Simulation summary

r²SCAN predicts that Ag2TcFCl5 [I4mm] has a density of 4.018 g/cc, an average distance from each atom to its closest neighbor of 2.310 angstrom, an a-axis length of 7.501 angstrom, a c of 7.490 angstrom and a mean Ag-site bond distance (CN = 12) of 3.502 angstrom.
r²SCAN predicts that LaGa3 [I4/mmm] has a density of 6.656 g/cc, an average distance from each atom to its closest neighbor of 2.824 angstrom, an a-axis length of 7.463 angstrom, a c of 12.47 angstrom and a mean La-site bond distance (CN = 12) of 3.306 angstrom.
r²SCAN predicts that Ga5P2BiSb2 [R3m, #160] has a density of 5.540 g/cc, an average distance from each atom to its closest neighbor of 2.503 angstrom, an a-axis length of 4.178 angstrom, a c of 51.34 angstrom and a mean first-shell distance ⟨R⟩ for the Ga site of 2.559 angstrom.
r²SCAN predicts that 312 MAX phase Hf3SnC2 has a density of 11.99 g/cc, an average distance from each atom to its closest neighbor of 2.395 angstrom, an a-axis length of 3.319 angstrom, a c of 19.69 angstrom and a mean Sn-site bond distance (CN = 12) of 3.196 angstrom. Experimentally, it has a density of 12.3 g/cm³ (theoretical density from lattice parameters) and a = 3.316, c = 19.611 Å (polycrystal).
GGA-PBEsol gives Sr2Ni3Ag4 [Fmmm] a density of 8.068 g/cc, an average distance from each atom to its closest neighbor of 2.734 angstrom, an a-axis length of 5.207 angstrom, a cell length b of 9.165 angstrom, a c of 13.50 angstrom and a mean Ni-site bond distance (CN = 8) of 2.647 angstrom.
r²SCAN predicts that Mg2Ni [Fm-3m, #225] has a density of 3.168 g/cc, an average distance from each atom to its closest neighbor of 2.633 angstrom, an a-axis length of 6.082 angstrom and a shortest interatomic distance involving Ni of 2.633 angstrom. As measured, Mg2Ni (Mg2Ni type, P6222) has a density of 3.46 g/cm³.
r²SCAN predicts that Pb4GeS5 [I4] has a density of 6.863 g/cc, an average distance from each atom to its closest neighbor of 2.777 angstrom, an a-axis length of 9.292 angstrom, a c of 5.950 angstrom and a mean first-shell distance ⟨R⟩ for the S site of 2.928 angstrom.
r²SCAN predicts that Ca2MgPd4Al3 [P-4m2, #115] has a density of 5.239 g/cc, an average distance from each atom to its closest neighbor of 2.659 angstrom, an a-axis length of 4.365 angstrom, a c of 10.16 angstrom and a mean first-shell distance ⟨R⟩ for the Pd site of 2.537 angstrom.
r2SCAN+D3(BJ) gives TiPtSe4 [P2/m, #10] a density of 7.057 g/cc, an average distance from each atom to its closest neighbor of 2.530 angstrom, an a-axis length of 5.919 angstrom, a cell length b of 3.640 angstrom, a c of 6.104 angstrom and a lattice angle β of the conventional cell of 91.25 deg.
r²SCAN predicts that CaScSeS [R3m] has a density of 3.798 g/cc, an average distance from each atom to its closest neighbor of 2.720 angstrom, an a-axis length of 3.896 angstrom, a c of 19.56 angstrom and a mean Sc-site bond distance (CN = 6) of 2.710 angstrom.
r²SCAN gives Co3Ir2Si5 [C2/m, #12] a density of 9.775 g/cc, an average distance from each atom to its closest neighbor of 2.315 angstrom, an a-axis length of 13.05 angstrom, a cell length b of 3.611 angstrom, a c of 5.335 angstrom and a lattice angle β of the conventional cell of 108.6 deg.
r²SCAN predicts that ZrPdGe [P63mc, #186] has a density of 8.427 g/cc, an average distance from each atom to its closest neighbor of 2.625 angstrom, an a-axis length of 4.288 angstrom, a c of 6.690 angstrom and a shortest interatomic distance involving Pd of 2.564 angstrom.
r²SCAN gives GePbC [I-4m2, #119] a density of 8.105 g/cc, an average distance from each atom to its closest neighbor of 2.297 angstrom, an a-axis length of 3.309 angstrom, a c of 21.84 angstrom and a mean Pb-site bond distance (CN = 2) of 2.314 angstrom.
GGA-PBEsol predicts that UFeS3 [Cmcm, #63] has a density of 8.186 g/cc, an average distance from each atom to its closest neighbor of 2.365 angstrom, an a-axis length of 3.630 angstrom, a cell length b of 10.33 angstrom, a c of 8.439 angstrom and a mean S-site bond distance (CN = 2) of 2.283 angstrom.
r²SCAN predicts that ordered In0.375Ga0.5Al0.125Sb [Pm, #6] has a density of 5.382 g/cc, an average distance from each atom to its closest neighbor of 2.694 angstrom, an a-axis length of 7.334 angstrom, a cell length b of 4.441 angstrom, a c of 15.39 angstrom and a lattice angle β of the conventional cell of 90.00 deg.
HSE gives CuAgSc2S3Te [Cm, #8] a density of 4.071 g/cc, an average distance from each atom to its closest neighbor of 2.441 angstrom, an a-axis length of 8.404 angstrom, a cell length b of 8.452 angstrom, a c of 6.908 angstrom and a lattice angle β of the conventional cell of 126.2 deg.
r²SCAN gives Sr2TiBiSe6 [R-3, #148] a density of 5.310 g/cc, an average distance from each atom to its closest neighbor of 2.694 angstrom, an a-axis length of 7.578 angstrom, a c of 17.09 angstrom and a mean Se-site bond distance (CN = 2) of 2.720 angstrom.
r2SCAN+D3(BJ) gives Rn [Fm-3m] a density of 5.569 g/cc, an average distance from each atom to its closest neighbor of 4.541 angstrom, an a-axis length of 6.421 angstrom and a mean Rn-site bond distance (CN = 12) of 4.541 angstrom.
r²SCAN gives LiY2RuO6 [P21/c, #14] a density of 5.632 g/cc, an average distance from each atom to its closest neighbor of 2.019 angstrom, an a-axis length of 5.262 angstrom, a cell length b of 5.679 angstrom, a c of 9.121 angstrom and a lattice angle β of the conventional cell of 124.3 deg.
GGA-PBEsol predicts that MgNiO2 [Pmmm, #47] has a density of 5.327 g/cc, an average distance from each atom to its closest neighbor of 2.074 angstrom, an a-axis length of 2.937 angstrom, a cell length b of 2.942 angstrom, a c of 4.148 angstrom and a mean Ni-site bond distance (CN = 6) of 2.077 angstrom.
HSE predicts that ordered Mg0.25Cd0.75Te [Amm2, #38] has a density of 5.186 g/cc and an average distance from each atom to its closest neighbor of 2.819 angstrom.
r²SCAN gives InBi [P2/m] (P2/m order with 42% unlike pairs) a density of 8.910 g/cc, an average distance from each atom to its closest neighbor of 3.132 angstrom, an a-axis length of 7.178 angstrom, a cell length b of 5.588 angstrom, a c of 9.306 angstrom and a lattice angle β of the conventional cell of 104.1 deg.
r²SCAN gives LaIrPb2 [Cmcm, #63] a density of 11.42 g/cc, an average distance from each atom to its closest neighbor of 2.853 angstrom, an a-axis length of 4.639 angstrom, a cell length b of 19.59 angstrom, a c of 4.772 angstrom and a mean first-shell distance ⟨R⟩ for the Pb site of 2.785 angstrom.
GGA-PBEsol gives Li8Cu [C2/m, #12] a density of 1.245 g/cc, an average distance from each atom to its closest neighbor of 2.718 angstrom, an a-axis length of 9.990 angstrom, a cell length b of 2.838 angstrom, a c of 12.20 angstrom and a lattice angle β of the conventional cell of 113.3 deg.